Simulation summary

## rock-salt LaSe (Fm-3m), neutral Se vacancy, 32-atom cell
GGA-PBE results
DOS near EF (about ±0.4 eV): 0.651 states/eV per atom

## Ge9Si25P2 (Cm), middle pair
GFN1-xTB (tight binding) results
pair interaction energy (negative = attractive): 0.556 eV

## Ir3PtAg4 (P-6m2)
PET-OMat-S (machine-learned potential) results
Hill shear modulus: 60.99 GPa
Hill-averaged Young's modulus: 164.7 GPa
c11: 338.5 GPa
c12: 153.3 GPa
c13: 105.5 GPa
c33: 266.3 GPa

## Hf3Zr2S9Se (Cm), As substituting for S (site 4 of 9), 1 in 18
r²SCAN+D3(BJ)-ATM results
remark: doubtful: it includes the strain energy of another functional's geometry
energy of substitution: 2.95 eV

## Ru (Fm-3m)
GGA-PBEsol results
polycrystalline Poisson's ratio ν (Hill average): 0.251
aggregate compressional wave velocity VP: 7.015 km/s
speed of sound (shear waves, polycrystal): 4.044 km/s
Debye temperature from elastic wave velocities: 563.1 K
experiment: Ru (P63/mmc): longitudinal speed of sound 6.75 km/s (single crystal); Ru (hcp, P63/mmc): Poisson's ratio 0.25, transverse speed of sound 3740 m/s; Ru (hexagonal, P63/mmc): Debye temperature 600 K

## InAl2As3 (P3m1), Si substituting for Al (site 2 of 2), 1 in 8
GGA-PBEsol results
calculated gap between the highest occupied and lowest unoccupied levels: 0.000 eV

## NbW2SnS8 (P-6m2), P substituting for S (site 2 of 4), 1 in 24
LDA results
DOS near EF (about ±0.4 eV): 0.267 states/eV per atom

## HfTiSi4 (F222)
GGA-PBEsol results
remark: doubtful: it includes the strain energy of another functional's geometry
formation enthalpy: -0.63 eV per atom

## MnP-type PdGe(010) surface (Pnma), t_film = 7.2 Å
GGA-PBE results
remark: doubtful: it includes the strain energy of another functional's geometry
surface energy: 1.11 J m⁻²

## TaVN (P4/nmm), neutral N self-interstitial, relative to the pure elements, supercell of 24 atoms
LDA results
remark: doubtful: it includes the strain energy of another functional's geometry
ΔEf: -2.35 eV

## zinc blende SiC, B incorporated on the C sublattice, 1-in-16 replacement
HSE06+D3(BJ) results
calculated widest DOS gap near the Fermi level EF: 1.617 eV
calculated gap between the highest occupied and lowest unoccupied levels: 0.000 eV
total magnetic moment per cell: 1 μB
maximum spin magnetic moment on a single atom: 0.154 μB
experiment: undoped SiC (3C, F-43m): band gap 2.2 eV (298 K)

## Nb2AsP(010) surface (Imm2), t_film = 6.8 Å
GGA-PBE results
remark: doubtful: it includes the strain energy of another functional's geometry
surface energy: 2.36 J m⁻²